## cubic CoRh2O4 (No. 227), at 4 GPa
PW91 results
net spin moment: 0.43 Bohr magnetons per atom

## tetragonal SrCaMoWO8 (No. 82)
PBE results
harmonic mean of the directional hole effective masses: 2.529 m₀

## wurtzite CuCl (P63mc)
MACE-MPA-0 (machine-learned potential) results
GH: 9.33 GPa
VRH-averaged elastic modulus E: 25.79 GPa
second-order elastic constant C11: 46.75 GPa
second-order elastic constant C12: 30.64 GPa
second-order elastic constant C13: 29.01 GPa
second-order elastic constant C33: 61.02 GPa
experiment: CuCl (F-43m): Young's modulus = 24.8 GPa; CuCl (zincblende, F-43m): shear modulus = 8.78 GPa (Hill average from single-crystal stiffnesses, ultrasonic pulse)

## hexagonal WSeTe (No. 187)
PBE+D3(BJ) results
volumetric mass density: 9.841 g/cm^3
mean nearest-neighbor separation: 2.633 Å
a-axis lattice constant: 3.385 Å
unit-cell edge length c: 13.28 Å
avg. NN distance at the W site (6 neighbors): 2.633 Å

## BN, freestanding sheet, +1% biaxial strain in its plane
PBE results
electron affinity (EA): 1.27 eV

## rhombohedral Mg3GaAlO6 (No. 160), +0.5% uniaxial strain along [0001]
r2SCAN+rVV10 results
remark: doubtful
harmonic mean of the directional hole effective masses: 3.059 m₀

## KMgSb (P4/nmm)
PET-OMat-S (machine-learned potential) results
second-order elastic constant C44: 11.03 GPa
Poisson's ratio νH in the Hill approximation: 0.237
speed of sound (longitudinal, polycrystalline): 3.592 km/s
S-wave velocity of the polycrystalline material: 2.109 km/s
elastic Debye temperature θD: 217.8 K

## monoclinic YSc2Al2N5 (No. 8)
PBE results
volume per atom: 11.1 Å3/atom

## Al4P2AsSb (Pmm2), +1% uniaxial strain along [010]
PBEsol results
first-shell Al bond distance (max.): 2.626 Å
average transverse strain: -0.266 %

## trigonal Cu2InAlO4 (No. 164), -1% uniaxial strain along [0001]
PBE results
volume per atom: 12.2 Å3/atom

## TaWSe4, freestanding sheet, +0.75% biaxial strain in its plane
r2SCAN results
work function Φ: 5.45 eV

## tetragonal ScAgOSe (No. 109)
PBEsol results
calculated smallest direct gap: 1.820 eV

## CuGaW2O8 (C2/c)
r2SCAN results
CBM effective mass: 1.82 m₀

## PtAu2NiSi4 (Pm)
LDA results
remark: doubtful: it includes the strain energy of another functional's geometry
formation energy from the elements: -0.23 eV atom⁻¹

## tetragonal YPb2TaO6 (No. 123), at 12 GPa
PBE0@PBE results
calculated band gap: 3.86 eV

## trigonal Hg6SSe2Te3 (No. 156)
LAK results
formation energy from the elements: -0.02 eV atom⁻¹

## monoclinic Ta2W2CN (No. 10), +1.5% uniaxial strain along [100], other dimensions held
PBEsol results
calculated band gap: 0.00 eV

## Mg6ZnO7 (R-3m), +2.4% biaxial strain in the (0001) plane
PBE results
strain energy: 11.68 meV per atom
avg. in-plane stress (+ = tension): 8.025 GPa

## HfZrO4 (Pc), at 8 GPa
HSE06@PBE results
calculated band gap: 6.08 eV

## hexagonal ZnS, -1.5% biaxial strain in the (0001) plane
HSE06@PBE results
calculated smallest direct gap: 3.239 eV
experiment: unstrained ZnS (2H, P63mc): band gap = 3.91 eV (2 K, gap at Gamma)

## SnSi3 (R3m), +3% biaxial strain in the (0001) plane
PBEsol results
remark: doubtful: the gap is so narrow that the bands may be crossed or inverted
calculated band gap: 0.06 eV

## half-Heusler ZrCoBi, -1.5% uniaxial strain along [110]
PET-OMAD-S (machine-learned potential) results
strain energy: 1.982 meV per atom
uniaxial tensile stress (negative in compression): -2.241 GPa

## NaCl-type NaBr, -3.6% biaxial strain in the (001) plane
PBEsol results
lowest ω_opt(Γ) (< 0 if imaginary): 109.5 cm-1
⟨ε∞⟩: 3.001
directionally averaged long-wavelength refractive index: 1.732
optical birefringence (extraordinary minus ordinary): 0.006
experiment: unstrained NaBr (Fm-3m): electronic permittivity = 2.59, refractive index = 1.6412 (at 589.3 nm)

## CuAu-ordered GaAlN2, +1.5% uniaxial strain along [001]
PET-MAD-S 1.6+D3(BJ) (machine-learned potential) results
volume per atom: 10.9 Å3/atom

## trigonal Hf3V2Se8Te2 (No. 156)
PBE+D3(BJ) results
formation energy from the elements: -0.92 eV atom⁻¹

## CuAu-ordered Ga2PAs (No. 115), -1% biaxial strain in the (100) plane
GFN1-xTB (tight binding) results
strain energy: 1.811 meV per atom
avg. in-plane stress (+ = tension): -1.266 GPa

## monoclinic Ni3Sn2Sb2 (No. 12), +1.5% shear strain between [010] and [100]
PBEsol results
density of states within about 0.2 eV of the Fermi energy: 0.432 states/eV per atom
strain energy: 0.632 meV per atom
σ_shear: 0.762 GPa

## AlInSiGeO7 (P1)
B3LYP results
calculated smallest direct gap: 4.948 eV

## MgZn5S6 (Cm)
MACE-MPA-0 (machine-learned potential) results
volume per atom: 20.7 Å3/atom

## monoclinic NbVMoO8 (No. 8), +1% uniaxial strain along [001]
PET-OMat-S (machine-learned potential) results
volume per atom: 14.2 Å3/atom

## orthorhombic Sc2Co3Al9 (No. 63)
PBE results
net spin moment: 0.00 Bohr magnetons per atom

## rhombohedral K4ZnBiAs (No. 160), -0.5% biaxial strain in the (10-10) plane
PBE results
unit-cell edge length c: 28.27 Å
volumetric mass density: 2.890 g/cm^3
mean nearest-neighbor separation: 3.042 Å
shortest As–neighbor distance in the first coordination shell: 2.312 Å
first-shell As bond distance (max.): 2.312 Å
strain along the (10-10) plane normal: 0.284 %